First-principles data

DFT (PBE) predicts that Pt1 Se2 Zn1 (P-3m1) has a cell volume per atom of 19.7 A^3/atom. r2SCAN meta-GGA predicts that Cd2 Fe1 O8 V2 (Cmce) has a magnetic moment of 0.31 μB/atom. DFT (PBEsol) gives SiC (P63/mmc) (-1% uniaxial strain along [11-20]) a mean density of states in a window of roughly ±0.2 eV centred on E<sub>F</sub> of 0.118 states/eV per atom. MACE-MPA-0+D3(BJ) (machine-learned potential) gives K2 La1 Lu1 Te4 (C2/m) a Hill-averaged shear modulus G<sub>H</sub> of 16.48 GPa, an isotropic Young's modulus in the Voigt–Reuss–Hill (VRH) scheme of 41.14 GPa, a ν<sub>VRH</sub> of 0.248, a longitudinal wave velocity of the polycrystalline aggregate of 3.045 km/s, a transverse elastic wave velocity in the polycrystal of 1.762 km/s and a Θ<sub>D</sub> (elastic) of 177.5 K. DFT (PBE) predicts that Ca1 F4 Sr1 (R-3m) (+3% biaxial strain in the (0001) plane, other dimensions held) has a wavenumber of the lowest-lying optical phonon at the Brillouin zone centre (negative if imaginary) of 110.5 1/cm. r2SCAN meta-GGA predicts that Mg1 O2 Zn1 (R-3m) (-1.5% biaxial strain in the (0001) plane) has a calculated E<sub>g</sub> (direct) of 4.038 eV. Experiment gives Mg1 O2 Zn1 (alloy, P63mc) a band gap of 4.5 eV (film). PET-MAD-S 1.6 (machine-learned potential) predicts that Ta3NbC4 (Pmmm) (-0.75% uniaxial strain along [001]) has a strain energy per atom of 0.532 meV per atom and a tension-positive uniaxial stress of -2.023 GPa. DFT (PBE) gives N2 O1 Ti2 (Cmc2<sub>1</sub>) (-4.5% uniaxial strain along [100], other dimensions held) a mean nearest-neighbour (NN) spacing of 1.841 Å, a d<sub>min</sub>(N–first shell) of 1.896 Å and a longest N–neighbour distance in the first coordination sphere of 1.911 Å. DFT (PBE) predicts that Ba1 O6 Sr1 Ti2 (Pm) (-1.5% uniaxial strain along [100]) (remark: doubtful) has a m<sub>h</sub>* (harmonic average over directions) of 1.290 mₑ. DFT (PBE) predicts that Al1 Nb1 O6 Pb2 (Pmm2) has a m<sub>h</sub>* (harmonic average over directions) of 0.527 mₑ. MEAM (force field) gives Co1 Fe1 Ni2 (P4mm) (remark: without LO-TO splitting) an ω<sub>max</sub>(Γ) of 304 1/cm. DFT (PBE) predicts that Ba2 O9 Sn3 Sr1 (P-3m1) (on the lattice of Ba2SrTi3O9) has a mean nearest-neighbour (NN) spacing of 2.163 Å and an average Sn-site bond length (6 nearest neighbors) of 2.002 Å. PBE+D3(BJ) predicts that a nanosheet of Bi2 Sb4 Se6 Te3 has an ionization energy of 5.58 eV. r2SCAN meta-GGA predicts that α-Y (at 4 GPa) has a calculated E<sub>gap</sub> of 0.00 eV. In experiments on Y (α, P63/mmc) at ambient pressure, the band gap is 0 eV (a metal, no gap). DFT-LDA gives Al1 N2 Sc1 (P3m1) a cell volume per atom of 11.9 A^3/atom. PET-MAD-S 1.6 (machine-learned potential) predicts that příbramite (CuSbSe<sub>2</sub>) (Pnma) (-2.4% biaxial strain in the (010) plane) has a strain energy per atom of 5.875 meV per atom and a direction-averaged in-plane stress σ<sub>ip</sub> (positive for tension) of -1.655 GPa. PET-OMat-S+D3(BJ) (machine-learned potential) predicts that Ge1 O8 Si1 Sn2 (Pmmm) (+1% biaxial strain in the (001) plane, other dimensions held) has a strain energy per atom of 3.846 meV per atom and a direction-averaged in-plane stress σ<sub>ip</sub> (positive for tension) of 5.627 GPa. DFT (PBEsol) gives Cd1 Ga2 Mg1 O8 Sc2 (Pm) (remark: doubtful) a m<sub>h</sub>* (harmonic average over directions) of 1.786 mₑ. DFT (PBE) predicts that Cu1 Ir2 (I4/mmm) has a mean density of states in a window of roughly ±0.2 eV centred on E<sub>F</sub> of 1.009 states/eV per atom and an average Fermi velocity of 3.557 10⁵ m/s. WC predicts that Hg1 Pb1 S2 (P3m1) has a cell volume per atom of 29.5 A^3/atom. DFT-LDA predicts that wurtzite GaAs (P6<sub>3</sub>mc) has a calculated E<sub>gap</sub> of 0.26 eV. In experiments on GaAs (phase not stated), the band gap is 1.42 eV (crystalline material). DFT (PBE) predicts that Pd5 Pt1 Si3 (Amm2) has a mean density of states in a window of roughly ±0.2 eV centred on E<sub>F</sub> of 0.206 states/eV per atom. DFT (PBE) gives Ni1 Pb3 Tb5 (P6<sub>3</sub>/mcm) a cell volume per atom of 27.5 A^3/atom. DFT (PBEsol) predicts that As1 H3 Mg3 (Pm-3m) has a ΔH<sub>f</sub> of -0.05 eV per atom. EAM (force field) predicts that L10 PtPd (P4/mmm) (+0.75% biaxial strain in the (001) plane) has a cell volume per atom of 14.8 A^3/atom. PET-MAD-S 1.6 (machine-learned potential) predicts that C3 Ge2 Si5 (P3m1) has a ΔH<sub>f</sub> of 0.17 eV per atom. DFT (PBEsol) predicts that Ag1 Mn1 (R-3m) (remark: not the ground state) has a mean density of states in a window of roughly ±0.2 eV centred on E<sub>F</sub> of 0.807 states/eV per atom, an average Fermi velocity of 3.915 10⁵ m/s, a spin polarization near E<sub>F</sub> of -54.81 % and a maximum local spin moment of 3.469 Bohr magnetons. r2SCAN meta-GGA gives Ca1 P2 Pd2 (I4/mmm) (+3% biaxial strain in the (001) plane) a mean density of states in a window of roughly ±0.2 eV centred on E<sub>F</sub> of 0.342 states/eV per atom, a strain energy per atom of 14.02 meV per atom and a direction-averaged in-plane stress σ<sub>ip</sub> (positive for tension) of 4.342 GPa. GFN1-xTB (tight binding) predicts that Ge3 Si2 Sn5 (Cm) (+0.5% biaxial strain in the (001) plane) has a strain energy per atom of 0.404 meV per atom and a direction-averaged in-plane stress σ<sub>ip</sub> (positive for tension) of 0.464 GPa. PET-OMat-S (machine-learned potential) gives TiO<sub>2</sub>(B) (+0.8% biaxial strain in the (001) plane) a strain energy per atom of 1.605 meV per atom and a direction-averaged in-plane stress σ<sub>ip</sub> (positive for tension) of 2.600 GPa. DFT (PBEsol) gives Cl12 Cs4 Ga1 P1 (R-3m) a calculated E<sub>g</sub> (direct) of 0.722 eV. DFT (PBE) predicts that Ag1 Ti3 (Pm-3m) (+2% biaxial strain in the (001) plane, other dimensions held) has a mean nearest-neighbour (NN) spacing of 2.926 Å, a d<sub>min</sub>(Ag–first shell) of 2.926 Å and a longest Ag–neighbour distance in the first coordination sphere of 2.955 Å.